Calculated properties

PET-OMat-S (machine-learned potential) gives SrGeMoO6 [P312, no. 149] an incompressibility of 98 GPa.
DFT-r2SCAN predicts that a neutral vacant Te site (VTe) (next to 3 Sb) in a sheet of ordered BiSbSe1.5Te1.5 (20-atom cell) has a calculated width of the largest electronic gap close to EF of 0.579 eV and a calculated energy gap between occupied and unoccupied states of 0.258 eV.
DFT-PBE gives the LiMnAs(100) surface [P4/nmm, no. 129] (9.6 Å film) (remark: not the ground state) a net magnetization of 0.74 μB/atom.
DFT-PBE predicts that a neutral vacant Ta site (VTa) (11-fold site) in Ta5Ge3 [Fmmm, no. 69] (32-atom cell) has a mean outward NN displacement Δr around the defect of -0.052 Å and a max. displacement of host atoms of 0.334 Å.
DFT-PBEsol gives In2GaSb3 [P3m1, no. 156] (remark: without LO-TO splitting) a top zone-centre optical mode of 203 cm-1.
DFT-PBE gives a (111)-oriented film of Rb2S (about 9 Å thick, with Cs for the outermost Rb) a valence band maximum below the vacuum level of 2.48 eV.
As measured, GeBi2Te4 (R-3m) has a volume of 29.61 Å³/atom (diffraction). DFT (LDA) gives GeBi2Te4 [R-3m, no. 166] an atomic volume of 31.2 A^3/atom.
PET-MAD-S 1.6 (machine-learned potential) predicts that ordered AlP0.6As0.4 [Imm2, no. 44] (remark: without LO-TO splitting) has a top zone-centre optical mode of 448 cm-1.
r2SCAN+D3(BJ) gives Hg3Bi2S2Cl8 [C2/m, no. 12] a GH of 11.57 GPa, a polycrystalline Young's modulus (Hill) of 30.91 GPa and a Poisson's ratio νH in the Hill approximation of 0.336.
PBE+D3(BJ) gives a nanosheet of TaWS4 [Cm, no. 8] (1 layer) a valence band maximum below the vacuum level of 5.74 eV.
r2SCAN+D4 predicts that a (001)-oriented film of AgCl (about 11 Å thick) has a valence band maximum below the vacuum level of 5.67 eV.
rev-vdW-DF2 gives a nanosheet of r-BN [R3m, no. 160] (2 layers) an energy of cleavage of 0.39 J/m2.